## BaOsGeO6 in P312
r2SCAN meta-GGA results
calculated smallest direct gap: 0.289 eV

## CaReF6 in R-3, -2.4% uniaxial strain along [0001]
DFT (PBEsol) results
net moment: 0.38 μB per atom

## B<sub>2</sub>PAs in #160, +2.4% (10-10) biaxial strain, out-of-plane dimension fixed
DFT (PBEsol) results
mean distance to the nearest neighbour: 2.007 Å
shortest distance from As to its first shell of neighbours: 2.048 Å
longest distance from As to its first shell of neighbours: 2.127 Å

## Au<sub>6</sub>Si in #123
AM05 results
remark: without LO-TO splitting
top optical phonon: 295 cm⁻¹

## Zr2C in P-3m1
PET-MAD-S 1.6 (machine-learned potential) results
energy of formation: -0.74 eV per atom

## ZnTl<sub>2</sub>F<sub>4</sub> in #139, (001) in-plane biaxial strain of +1%
r2SCAN meta-GGA results
median energy of the optical transitions: 7.795 eV
energy relative to the unstrained cell: 0.618 meV/atom
mean in-plane stress, positive in tension: 0.806 GPa

## AuUCsTe<sub>3</sub> in #63, (010) in-plane biaxial strain of +2.4%
DFT-LDA results
net moment: 0.33 μB per atom

## PdHf<sub>2</sub>O in #63
SevenNet-l3i5 (machine-learned potential) results
energy of formation: -1.27 eV per atom

## antiperovskite InSc<sub>3</sub>N, (111) in-plane biaxial strain of +2.4%
PET-OMAD-S (machine-learned potential) results
volume: 17.8 Å³ per atom
measured: unstrained InSc3N (Pm-3m): volume = 17.60 Å³/atom (diffraction)

## Na<sub>2</sub>H<sub>2</sub>Te in #15
PET-OMat-S (machine-learned potential) results
remark: without LO-TO splitting
top optical phonon: 4115 cm⁻¹

## KPbBr3 in Pnma
r2SCAN meta-GGA results
hole mass (harmonic mean over directions): 1.895 m_e

## NbW3S3Se5 in P3m1, at 3 GPa
DFT-LDA results
density of states within about 0.4 eV of the Fermi level: 0.234 states/eV per atom